Crystal & Symmetry & System & Functional & Remark & Result & experiment \\
\hline
Lu$_{6}$P$_{2}$SbAs$_{3}$ & Cm & - & HSE06 hybrid DFT & - & theoretical energy gap 0.0 eV & - \\
dry ice (carbon dioxide) & - & +1.5% axial strain in the [110] direction & HLE17 & - & theoretical direct band gap 8.433 eV & - \\
Sn2VReS8 & Imm2 & - & r2SCAN+D3(BJ) & - & V/N 20 Å3/atom & - \\
W$_{2}$FeB$_{2}$ & P4/mbm & +1% axial strain in the [001] direction & mBEEF & - & DOS within ~0.2 eV of E$_{F}$ 0.405 states/eV per atom; spin polarisation of the electronic states near the Fermi level -18.38 %; largest single-site spin moment (m$_{max}$) 1.863 Bohr magnetons & - \\
Hf$_{2}$CrIr & P4/mmm & - & DFT (PBEsol) & - & V/N 16 Å3/atom & - \\
Sc$_{5}$SeP$_{4}$ & R$\bar{3}$m & - & MACE-MPA-0 (machine-learned potential) & - & bulk modulus B$_{0}$ 88 GPa & - \\
MgCd$_{5}$ZnTe$_{7}$ & R3m & +2% axial strain in the [11$\bar{2}$0] direction & r2SCAN meta-GGA & - & V/N 34 Å3/atom & - \\
MgCd$_{4}$Zn$_{3}$Te$_{8}$ & P3m1 & - & DFT (PBEsol) & - & V/N 32 Å3/atom & - \\
ilmenite-type magnesium metagermanate & - & -1% axial strain in the [0001] direction & HSE06 hybrid DFT & - & lattice constant a 4.944 Å; lattice parameter c 13.60 Å; mass per unit volume 5.014 g cm⁻³; average nearest-neighbour interatomic distance 1.888 Å; shortest Ge nearest-neighbour distance 1.857 Å; d$_{max}$ from Ge to its first coordination shell 1.944 Å & unstrained MgGeO3 (R-3): a = 4.938, c = 13.743 Å (diffraction); unstrained MgGeO3 (ilmenite, R-3): density = 4.97 g/cm³ \\
BaAgGa$_{6}$ & P4/mmm & - & PET-OMat-S (machine-learned potential) & without LO-TO splitting & highest-frequency Γ mode without LO–TO splitting 190 cm^-1 & - \\
Br3F & Cmc21 & - & DFT-LDA & - & hole conductivity effective mass (directional harmonic mean) 3.196 m_0 & - \\
W$_{5}$Rh & P4/mmm & at the lattice parameters of Cr$_{5}$Rh & DFT (PBEsol) & - & bulk modulus B$_{0}$ 858 GPa & - \\
MgSiBi2 & P4/mmm & - & r2SCAN meta-GGA & - & DOS within ~0.2 eV of E$_{F}$ 0.492 states/eV per atom; mean carrier speed at the Fermi energy 9.337 10⁵ m/s & - \\
Cs2Ca2H2Cl3F & Cmcm & - & TM & doubtful: it includes the strain energy of another functional's geometry & E$_{f}$ -1.9 eV atom⁻¹ & - \\
Al$_{4}$CO$_{4}$ (aluminum tetraoxycarbide) & Cmc2$_{1}$ & applied [010]–[100] shear of +6.75% & PET-OMat-S+D3(BJ) (machine-learned potential) & - & energy relative to the unstrained structure 10.85 meV per atom; τ$_{shear}$ 4.105 GPa & - \\
ZnPbHg6S8 & Pm & - & DFT (PBEsol) & - & theoretical energy gap 0.2 eV & - \\
SnHgSeTe & I$\bar{4}$m2 & - & r2SCAN meta-GGA & doubtful: it includes the strain energy of another functional's geometry & E$_{f}$ -0.2 eV atom⁻¹ & - \\
Cs$_{2}$Rb$_{2}$AgAuP$_{2}$ & C2 & applied [010]–[100] shear of +3.6% & r2SCAN meta-GGA & - & hole conductivity effective mass (directional harmonic mean) 1.705 m_0; energy relative to the unstrained structure 0.425 meV per atom; τ$_{shear}$ 0.111 GPa & - \\
Ti$_{4}$Nb$_{5}$ & P$\bar{3}$m1 & - & PET-MAD-S 1.6 (machine-learned potential) & - & V/N 18 Å3/atom & - \\
WCo$_{4}$Ti$_{5}$ & P4/mmm & - & r2SCAN meta-GGA & doubtful: the cells may be in different spin or electronic states, so their differences needn't come from the stated change & mass per unit volume 8.086 g cm⁻³; average nearest-neighbour interatomic distance 2.582 Å; lattice parameter c 14.73 Å; ⟨d$_{NN}$⟩ (W site, 14-fold coordination) 2.845 Å & - \\
WTaSi4C6 & P3m1 & - & HSE06 hybrid DFT & - & DOS within ~0.4 eV of E$_{F}$ 0.213 states/eV per atom & - \\
AuBSe$_{2}$ & I$\bar{4}$2d & - & HSE06 hybrid DFT & - & V/N 19 Å3/atom & - \\
ScGaAl$_{2}$N$_{4}$ & P1 & - & HSE06 hybrid DFT & - & mass per unit volume 4.035 g cm⁻³; average nearest-neighbour interatomic distance 1.917 Å; lattice constant a 6.036 Å; cell length b 6.044 Å; lattice parameter c 6.469 Å & - \\
CsAgS$_{3}$ & C2/c & +2% equibiaxial strain in (001) & HSE06 hybrid DFT & - & theoretical direct band gap 2.796 eV; hole conductivity effective mass (directional harmonic mean) 4.774 m_0; energy relative to the unstrained structure 0.703 meV per atom; average in-plane normal stress (+ tensile, − compressive) 0.235 GPa & - \\